First-principles data

trigonal ordered Zn0.5Cd0.5Se [P3m1], m/n superlattice, m = 1, n = 1 by PBEsol -> theoretical band gap 0.66 eV; vs expt.: Zn0.5Cd0.5Se (alloy, F-43m): band gap 2.1 eV (experimental value quoted from Adachi's 2009 compilation)
LiAgPb2I6 [R3] by PBEsol -> theoretical band gap 2.33 eV
Lu4SnN2S [P-6m2], on the lattice of Sc4SnN2S by vdW-DF2 -> theoretical band gap 0.00 eV
orthorhombic nickel monoaluminide (NiAl) [Imma] by HISS -> theoretical band gap 0.00 eV; vs expt.: NiAl (CsCl structure, Pm-3m): band gap 0 eV (metallic, no gap)